DFT results

Task: estimate the optB88-vdW result for the TiHf2NbO8 (100) surface (space group Cmmm, orthorhombic) (film thickness 10.1 Å).
Answer: net spin moment 0.08 Bohr magnetons per atom

Q: What does DFT (r2SCAN) give for a neutral vacancy on the zinc sublattice (VZn) (site 1 of 5) in MgZn5SSe5 (space group Pm, monoclinic) (24 atoms/cell) (remark: doubtful: the moment doesn't fit the electron count, so bands are partly filled on this k-mesh)?
A: The computed widest gap in the density of states around E_F is 2.096 eV and the computed E_LUMO − E_HOMO is 0.000 eV.

Q: What does DFT (r2SCAN) give for Ta14MoW (space group Cmmm, orthorhombic)?
A: The crystal density is 16.41 g/cm3, the mean nearest-neighbour (NN) spacing is 2.823 Å, the a-axis lattice constant is 6.585 Å, the lattice parameter b is 13.17 Å, the lattice constant c is 6.563 Å and the average nearest-neighbor distance around Mo (CN = 8) is 2.799 Å.

Task: estimate the HSE12s result for the Sc4Au2CuGa (11-20) surface (space group R-3m, rhombohedral) (film thickness 7.0 Å).
Answer: density of states within about 0.2 eV of the Fermi energy 0.523 states/eV per atom

Task: estimate the hybrid DFT (HSE06) result for Li2TlAsI6 (space group R-3, rhombohedral).
Answer: a-axis lattice constant 7.337 Å, lattice constant c 24.74 Å, crystal density 4.555 g/cm3, mean nearest-neighbour (NN) spacing 2.949 Å and minimum distance between any two atoms 2.864 Å

Q: What does hybrid DFT (HSE06) give for the FeCoPt4Ni2 (100) surface (space group I4/mmm, tetragonal) (film thickness 3.8 Å)?
A: The work function Φ is 5.11 eV.

Q: What does hybrid DFT (HSE06) give for a nickel-for-iron substitution (NiFe) in Sc2FePt (space group Fm-3m, cubic) (sublattice concentration 1/8)?
A: The density of states within about 0.4 eV of the Fermi energy is 0.404 states/eV per atom and the DOS spin polarization near E_F is -7.72 %.

Task: estimate the r²SCAN+SOC result for a hafnium-for-titanium substitution (HfTi) in Ti2Mo (space group I4/mmm, tetragonal) (sublattice concentration 1/18).
Answer: density of states within about 0.4 eV of the Fermi energy 1.345 states/eV per atom

Task: estimate the hybrid DFT (HSE06) result for Zr2TaSi2 (space group P4/mbm, tetragonal).
Answer: elastic modulus C44 140.6 GPa and Poisson's ratio (Voigt–Reuss–Hill average) 0.212

Task: estimate the optB86b-vdW result for the CaIrPtSi2 (100) surface (space group P4/nmm, tetragonal) (film thickness 4.1 Å) (remark: doubtful).
Answer: work function Φ 4.25 eV

Task: estimate the PET-OMAD-S+D3(BJ) (machine-learned potential) result for GaAl2AsSb2 (space group I-4m2).
Answer: mean atomic volume 25.9 Å³ per atom

Q: What does DFT (r2SCAN) give for a lead-for-molybdenum substitution (PbMo) in wolframite-type MgMoO4 (sublattice concentration 1/4)?
A: The a-axis lattice constant is 4.719 Å, the lattice parameter b is 5.790 Å, the lattice constant c is 5.021 Å, the mean distance between the dopant and its 4 nearest neighbours is 2.124 Å and the volume change per atom is 5.029 %.

Task: estimate the DFT (r2SCAN) result for LuSc5IrO12 (space group P1, triclinic) (remark: doubtful).
Answer: electron effective mass m* 2.09 m0

Q: What does MVS give for Ag6Al (space group R-3, rhombohedral)?
A: The density of states within about 0.4 eV of the Fermi energy is 0.271 states/eV per atom.

Experiment gives LiNbO2 (P63/mmc) a = 2.921, c = 10.459 Å (diffraction).
Task: estimate the DFT (r2SCAN) result for layered LiNbO2.
Answer: a-axis lattice constant 2.903 Å and lattice constant c 10.42 Å

Measurements on undoped AgAlS2 (I-42d) find a band gap of 3.13 eV (single crystal, room-temperature gap).
Q: What does TASK give for an antimony-for-aluminum substitution (SbAl) in AgAlS2 (space group P3m1, trigonal) (sublattice concentration 1/9)?
A: The computed widest gap in the density of states around E_F is 2.019 eV and the computed E_LUMO − E_HOMO is 2.019 eV.